Au2CuAsO4 in P1 by DFT-PBEsol (remark: doubtful) → c 5.514 Å
Nb5W4Co in P4/mmm, -3% biaxial strain in the (100) plane by DFT-r2SCAN (remark: not the ground state; doubtful) → c 15.38 Å, density ρ 13.19 g/cm3, mean nearest-neighbour distance 2.733 Å, minimum distance from W to its nearest neighbors 2.744 Å, longest W–X distance (X = first-shell neighbor) 3.310 Å, out-of-plane strain normal to (100) 3.112 %
C16H24Cl2N2O4 in P-1 by HSE06+D3 (remark: doubtful: two programs disagree under rVV10) → c 10.27 Å [experiment: a = 5.124, b = 8.706, c = 10.451 Å (on the paper's own axes)]
PdAs2O6 in P-31m, +1% biaxial strain in the (10-10) plane by DFT-r2SCAN → c 4.699 Å, density ρ 6.088 g/cm3, mean nearest-neighbour distance 1.882 Å, minimum distance from Pd to its nearest neighbors 2.227 Å, longest Pd–X distance (X = first-shell neighbor) 2.256 Å, out-of-plane strain normal to (10-10) -0.796 % [experiment: unstrained PdAs2O6 (P-31m): a = 4.82, c = 4.665 Å (290 K, X-ray powder diffraction)]
Li2RaGeSe4 in I-42m, -2.4% uniaxial strain along [100] by DFT-HSE06 → c 8.732 Å, density ρ 4.909 g/cm3, mean nearest-neighbour distance 2.543 Å, minimum distance from Ra to its nearest neighbors 3.344 Å, longest Ra–X distance (X = first-shell neighbor) 3.524 Å, average strain perpendicular to the loading direction 0.877 %
MnFe2Pt2Ni5 in P4/mmm, -0.5% uniaxial strain along [100] by DFT-PBEsol → c 17.61 Å, density ρ 11.93 g/cm3, mean nearest-neighbour distance 2.503 Å, minimum distance from Fe to its nearest neighbors 2.474 Å, longest Fe–X distance (X = first-shell neighbor) 2.598 Å, average strain perpendicular to the loading direction 0.146 %
IrCu5 in R32, -0.75% biaxial strain in the (10-10) plane by DFT-r2SCAN → c 12.57 Å, density ρ 11.77 g/cm3, mean nearest-neighbour distance 2.556 Å, minimum distance from Ir to its nearest neighbors 2.562 Å, longest Ir–X distance (X = first-shell neighbor) 2.585 Å, out-of-plane strain normal to (10-10) 0.831 %
AgCu in P4/mmm, +2% uniaxial strain along [100] by DFT-r2SCAN → c 3.586 Å, density ρ 9.824 g/cm3, mean nearest-neighbour distance 2.694 Å, minimum distance from Cu to its nearest neighbors 2.694 Å, longest Cu–X distance (X = first-shell neighbor) 2.866 Å, average strain perpendicular to the loading direction -0.782 % [experiment: unstrained AgCu (amorphous): density 9.75 g/cm³ (metallic glass)]
AmSb in R-3m by DFT-PBEsol (remark: doubtful) → c 10.81 Å
Zr3Mo2C2N3 in R3m, at 5 GPa by DFT-r2SCAN (remark: doubtful) → c 37.98 Å
PdPtCu2O4 in P2/m, -3% uniaxial strain along [001] by DFT-r2SCAN → c 6.035 Å, density ρ 9.188 g/cm3, mean nearest-neighbour distance 1.919 Å, minimum distance from Pt to its nearest neighbors 1.919 Å, longest Pt–X distance (X = first-shell neighbor) 1.919 Å, average strain perpendicular to the loading direction 1.890 %
Os2PO5 in I41/amd by DFT-r2SCAN (remark: doubtful: two programs disagree under PBEsol) → c 12.77 Å
TlLiIrCl6 in P312 by DFT-PBEsol (remark: doubtful) → c 6.280 Å, average Tl-site bond length (6 nearest neighbors) 2.953 Å
SrFe2Se6 in P-31m by DFT-PBEsol (remark: doubtful) → c 5.543 Å
Y2CuZn4Ga3 in P-4m2, -2% biaxial strain in the (100) plane by DFT-r2SCAN → c 10.29 Å, density ρ 6.913 g/cm3, mean nearest-neighbour distance 2.550 Å, minimum distance from Y to its nearest neighbors 3.109 Å, longest Y–X distance (X = first-shell neighbor) 3.355 Å, out-of-plane strain normal to (100) 1.394 %
CO2 in R-3m, at 1.5 GPa by HSE06+D3 (remark: doubtful: two programs disagree under rVV10) → c 5.246 Å, (V − V_0)/V_0 -13.51 %
NbTe4 in P4/mcc, -0.75% biaxial strain in the (100) plane by DFT-r2SCAN → c 6.887 Å, density ρ 6.704 g/cm3, mean nearest-neighbour distance 2.894 Å, minimum distance from Te to its nearest neighbors 2.890 Å, longest Te–X distance (X = first-shell neighbor) 2.974 Å, out-of-plane strain normal to (100) 0.411 % [experiment: unstrained NbTe4 (tetragonal, P4/mcc): a = 6.496, c = 6.823 Å (subcell of a 2a x 2b x 3c supercell)]
Ag5Au2 in I4/mmm, -1% biaxial strain in the (100) plane by DFT-r2SCAN → c 28.93 Å, density ρ 12.91 g/cm3, mean nearest-neighbour distance 2.854 Å, minimum distance from Au to its nearest neighbors 2.854 Å, longest Au–X distance (X = first-shell neighbor) 2.941 Å, out-of-plane strain normal to (100) 0.936 %
VNbO5 in P4/nmm, +0.75% uniaxial strain along [100] by r2SCAN+D3(BJ) → c 3.982 Å, density ρ 4.058 g/cm3, mean nearest-neighbour distance 1.780 Å, minimum distance from V to its nearest neighbors 1.610 Å, longest V–X distance (X = first-shell neighbor) 1.610 Å, average strain perpendicular to the loading direction -0.382 %
Cr2Mn3Al in P4/mmm, +1.5% biaxial strain in the (100) plane by DFT-r2SCAN → c 8.652 Å, density ρ 7.162 g/cm3, mean nearest-neighbour distance 2.409 Å, minimum distance from Mn to its nearest neighbors 2.358 Å, longest Mn–X distance (X = first-shell neighbor) 2.849 Å, out-of-plane strain normal to (100) -0.860 %
IrPdGe in P4/nmm, +1% biaxial strain in the (100) plane by DFT-r2SCAN → c 6.310 Å, density ρ 12.91 g/cm3, mean nearest-neighbour distance 2.419 Å, minimum distance from Ir to its nearest neighbors 2.467 Å, longest Ir–X distance (X = first-shell neighbor) 3.103 Å, out-of-plane strain normal to (100) -1.177 %
MoNiCuAl in P4mm, +2% biaxial strain in the (100) plane by DFT-PBEsol → c 7.016 Å, density ρ 7.898 g/cm3, mean nearest-neighbour distance 2.538 Å, minimum distance from Al to its nearest neighbors 2.469 Å, longest Al–X distance (X = first-shell neighbor) 2.762 Å, out-of-plane strain normal to (100) -1.767 %
Fe2P-type Pd2Si, -1% biaxial strain in the (10-10) plane by DFT-r2SCAN → c 3.466 Å, density ρ 9.512 g/cm3, mean nearest-neighbour distance 2.455 Å, minimum distance from Si to its nearest neighbors 2.397 Å, longest Si–X distance (X = first-shell neighbor) 2.669 Å, out-of-plane strain normal to (10-10) 1.398 % [experiment: unstrained Pd2Si (Fe2P type, P-62m): a = 6.528, c = 3.437 Å, density 9.589 g/cm³ (X-ray density)]
AgCdHgBSe4 in I-4, +2% uniaxial strain along [100] by DFT-HSE06 → c 11.42 Å, density ρ 6.438 g/cm3, mean nearest-neighbour distance 2.301 Å, minimum distance from Cd to its nearest neighbors 2.655 Å, longest Cd–X distance (X = first-shell neighbor) 2.656 Å, average strain perpendicular to the loading direction -0.760 %
CrCo8 in I4/mmm, +0.8% uniaxial strain along [100] by DFT-PBEsol (remark: doubtful) → c 3.453 Å, density ρ 9.213 g/cm3, mean nearest-neighbour distance 2.452 Å, minimum distance from Co to its nearest neighbors 2.451 Å, longest Co–X distance (X = first-shell neighbor) 2.474 Å, average strain perpendicular to the loading direction -0.202 %
Rb3RhO4 in I4/mmm, -1% uniaxial strain along [100] by DFT-r2SCAN → c 7.341 Å, density ρ 4.494 g/cm3, mean nearest-neighbour distance 2.246 Å, minimum distance from O to its nearest neighbors 1.853 Å, longest O–X distance (X = first-shell neighbor) 1.853 Å, average strain perpendicular to the loading direction 0.337 %
Mg5SSeTe3 in R3m, -1.2% uniaxial strain along [1-100] by DFT-HSE06 → c 54.02 Å, density ρ 3.453 g/cm3, mean nearest-neighbour distance 2.617 Å, minimum distance from S to its nearest neighbors 2.441 Å, longest S–X distance (X = first-shell neighbor) 2.598 Å, average strain perpendicular to the loading direction 0.389 %
Li4CuBr5 in R3m, +1% uniaxial strain along [11-20] by DFT-HSE06 → c 50.38 Å, density ρ 3.285 g/cm3, mean nearest-neighbour distance 2.517 Å, minimum distance from Cu to its nearest neighbors 2.488 Å, longest Cu–X distance (X = first-shell neighbor) 2.507 Å, average strain perpendicular to the loading direction -0.294 %
LiMnAs in P4/nmm, +1% biaxial strain in the (100) plane by DFT-PBEsol → c 6.099 Å, density ρ 4.478 g/cm3, mean nearest-neighbour distance 2.520 Å, minimum distance from Mn to its nearest neighbors 2.473 Å, longest Mn–X distance (X = first-shell neighbor) 2.481 Å, out-of-plane strain normal to (100) -0.551 % [experiment: unstrained LiMnAs (LiMnP type, P4/nmm): density 4.02 g/cm³ (measured density); unstrained LiMnAs (P4/nmm): a = 4.263, c = 6.179 Å (neutron powder diffraction)]
Zr3S2Se2Te2 in P3m1 by r2SCAN+D3(BJ) (remark: doubtful) → c 20.25 Å
In3AuAl3Ge2 in P-62m, -2.4% biaxial strain in the (10-10) plane by DFT-r2SCAN → c 4.158 Å, density ρ 7.202 g/cm3, mean nearest-neighbour distance 2.724 Å, minimum distance from In to its nearest neighbors 2.822 Å, longest In–X distance (X = first-shell neighbor) 3.804 Å, out-of-plane strain normal to (10-10) 3.324 %
dolomite CaMgC2O6 in R-3, -0.8% uniaxial strain along [11-20] by DFT-r2SCAN → c 15.98 Å, density ρ 2.884 g/cm3, mean nearest-neighbour distance 1.472 Å, minimum distance from Ca to its nearest neighbors 2.374 Å, longest Ca–X distance (X = first-shell neighbor) 2.376 Å, average strain perpendicular to the loading direction 0.278 % [experiment: unstrained CaMgC2O6 (dolomite, R-3): a = 4.808, c = 16.01 Å (hexagonal axes), density 2.85 g/cm³ (298 K)]